Calculated properties

r²SCAN gives a (100) slab of γ-brass Cd8Au5 a surface energy of 0.7 J/m². r2SCAN+rVV10 predicts that tetragonal yttrium indium oxide (Y6In3O2) [I4/mmm, no. 139] has a volume of 24 Å³ per atom. r²SCAN predicts that a (211) slab of cubic tantalum aluminum nitride (Ta3Al2N) [P4132, no. 213] has a surface energy of 2.4 J/m². HSE gives hexagonal yttrium silver oxide (YAgO2) [P63/mmc, no. 194] a formation energy of -2.4 eV per atom. HSE predicts that orthorhombic cesium praseodymium manganese telluride (CsPrMnTe3) [Cmcm, no. 63] (remark: 4f levels left out) has a calculated least direct gap of 2.22 eV. r²SCAN predicts that orthorhombic manganese iron silicide (MnFe4Si3) [Amm2, no. 38] has a net magnetic moment of 1.4 μB per atom. Experimentally, MnFe4Si3 (alloy, P63/mcm) has a saturation moment per atom of 0.9523 μB (20 K, vibrating-sample magnetometry). r²SCAN predicts that a (210) slab of orthorhombic tantalum iron silicide (TaFeSi) [Pnma, no. 62] (slab: large) has an adsorption energy of OH by r2SCAN of -1.183 eV. G0W0 with spin-orbit coupling predicts that LiBiBr4 [C2/m] has a calculated band gap of 3.3 eV. G0W0 from HSE06 gives tetragonal lead sulfide (PbS2) [P42/nmc, no. 137] (start: HSE06) a least direct gap by G0W0 from HSE06 of 0.84 eV and an excess of the least direct gap over the band gap by G0W0 from HSE06 of 0.00 eV. r²SCAN gives orthorhombic magnesium vanadium oxide (Mg3V2O8) [Cmce, no. 64] a formation energy of -2.9 eV per atom. r²SCAN predicts that monoclinic FePd6 intermetallic [C2/m, no. 12] has a shear modulus of 61 GPa and a Young's modulus of 165 GPa. HSE gives rhombohedral strontium chromium oxide (Sr5Cr5O14) [R-3m, no. 166] a calculated band gap of 0.0 eV. r²SCAN predicts that tetragonal Zr2Sn intermetallic [I4/mmm, no. 139] has a shear modulus of 42 GPa and a Young's modulus of 112 GPa. r²SCAN gives rhombohedral In4CdAs4Se [R3m, no. 160] a formation energy of -0.5 eV per atom. r²SCAN predicts that a (210) slab of cubic scandium rhenium oxide (Sc3ReO) [Pm-3m, no. 221] has a surface energy of 1.6 J/m². r²SCAN gives the (130) surface of Ta2Ni7 [C2/m] (no spin) a surface energy of 2.6 J/m².